1. sodium gallium arsenide Na₂GaAs₂ (C2/m): r²SCAN average Bader charge of Na 0.83 e, average Bader charge of Ga 0.54 e, average Bader charge of As -1.10 e
2. gamma-BiB3O6 (P21/c): r²SCAN volume 9.1 Å3/atom; vs measured: BiB3O6 (C2): volume 11.13 Å³/atom (diffraction)
3. C₆H₄CuN₂O₁₀ (C2/c): r2SCAN+rVV10 Cu local moment 0.72 μ_B
4. Rh₂LiNa₂KO₆ (C2/m): HSE calculated direct band gap 1.53 eV
5. lithium mercury aluminum sulfide LiHg₂AlS₄ (I4̄): r²SCAN me* (∥ ab) 0.25 mₑ, me* along c 0.31 mₑ
6. Al₂Ir₂FeTi₂Mg (P4̄m2): r²SCAN 3p orbital population per Al atom (occupied states) 2.7, EF-referenced center of mass of the occupied Al 3p partial DOS -3.52 eV
7. molybdenum chromium aluminum carbide Mo₄Cr₂Al₃C₃ (C2/c): r²SCAN 2p orbital population per C atom (occupied states) 3.1, EF-referenced center of mass of the occupied C 2p partial DOS -5.35 eV
8. Sc-Rh-Au compound Sc₄RhAu₃ (Pmmm): r²SCAN DOS at the Fermi level 0.65 per eV per atom
9. Hf-Nb-Mn compound Hf₃NbMn₄ (Pmmm): r²SCAN Nb local moment -1.04 μ_B
10. thulium copper germanide TmCu₂Ge₂ (I4/mmm): r²SCAN real permittivity ε′ at 633 nm -1.9, absorptive part ε2 of the complex permittivity for 633 nm light 16
11. SrCoNiAs2 (I-4m2): r²SCAN bulk modulus 73 GPa
12. rubidium zinc bromide Rb₃ZnBr₅ (Pnma): r2SCAN+rVV10 electron effective mass 0.38 mₑ
13. RuPd7 (Fm-3m): r²SCAN average QTAIM atomic volume of Ru 14.8 Å3, average QTAIM atomic volume of Pd 14.9 Å3
14. LaMgAgGe2 (I-4m2): r²SCAN average Bader charge of La 1.50 e, average Bader charge of Mg 1.56 e, average Bader charge of Ag -0.58 e, average Bader charge of Ge -1.23 e
15. Zr-Cu-Ga compound Zr₂CuGa₂ (P4/mbm): r²SCAN magnitude of e²qQ/h at the Cu site 12.1 MHz, highest Cu NQR frequency 6.06 MHz, Ga-site Vzz -6.20 ×10²¹ V/m², electric field gradient asymmetry η at the gallium nucleus 0.14, magnitude of e²qQ/h at the Ga site 25.6 MHz, highest Ga NQR frequency 12.9 MHz
16. Y2Ga (Pnma): r²SCAN average QTAIM atomic volume of Y 20.5 Å3, average QTAIM atomic volume of Ga 39.2 Å3
17. Mg2VNi3Bi3 (Cc): r²SCAN splitting between the top valence band and the next same-spin band 0.11 eV
18. Zr₅B₂Te (I4/mcm): r²SCAN magnetization M 0.08 μB per atom
19. Na3TeCl7 (Cm): r2SCAN+rVV10 energy above the convex hull 72 meV/atom, cohesive energy 2.84 eV/atom, ρ_calc 2.46 g/cm³, energy of formation including the spin-orbit interaction -1.459 eV/atom
20. Sr-Cd-In compound Sr₅Cd₄In (P4/mmm): r²SCAN Sr 4d partial density of states at the Fermi level per eV per Sr atom 0.72, Cd 4d partial density of states at the Fermi level per eV per Cd atom 0.006, In 5s partial density of states at the Fermi level per eV per In atom 0.039, In 5p partial density of states at the Fermi level per eV per In atom 0.66
21. Sr-Zn-In compound SrZn₃In (I4mm): r²SCAN (remark: metallic, and in good metals electrons carry most of the heat) Pugh's ratio B/G 2.51, longitudinal speed of sound 3.67 km s⁻¹, sound velocity vT (shear mode) 1.87 km s⁻¹, average elastic wave velocity vm 2.10 km s⁻¹, Debye characteristic temperature 223 K, minimum lattice contribution to the thermal conductivity 0.52 W m⁻¹ K⁻¹
22. chalcopyrite magnesium silicon nitride (I4̄2d): r²SCAN G 107 GPa, Young's modulus 269 GPa, Poisson ratio (ν) 0.26, ρ_calc 3.16 g/cm³, bulk modulus of elasticity 187 GPa, universal anisotropy index A^U 2.3; vs measured: MgSiN2 (Pna21): shear modulus 113 GPa (powder), Young's modulus 281 GPa (powder), Poisson's ratio 0.237 (ceramic), density 3.12 g/cm³ (X-ray density, X-ray powder diffraction), bulk modulus 184 GPa (powder)
23. Rh-Bi compound RhBi₂ (P2₁/c): r²SCAN Rh-site Vzz 3.63 ×10²¹ V/m², electric field gradient asymmetry η at the rhodium nucleus 0.68
24. Co-Ir compound CoIr₃ (P4/mmm): r²SCAN bulk resistivity times mean free path along the axis where the product is largest 7.45 ×10⁻¹⁶ Ω m², spin polarization of the current -9 %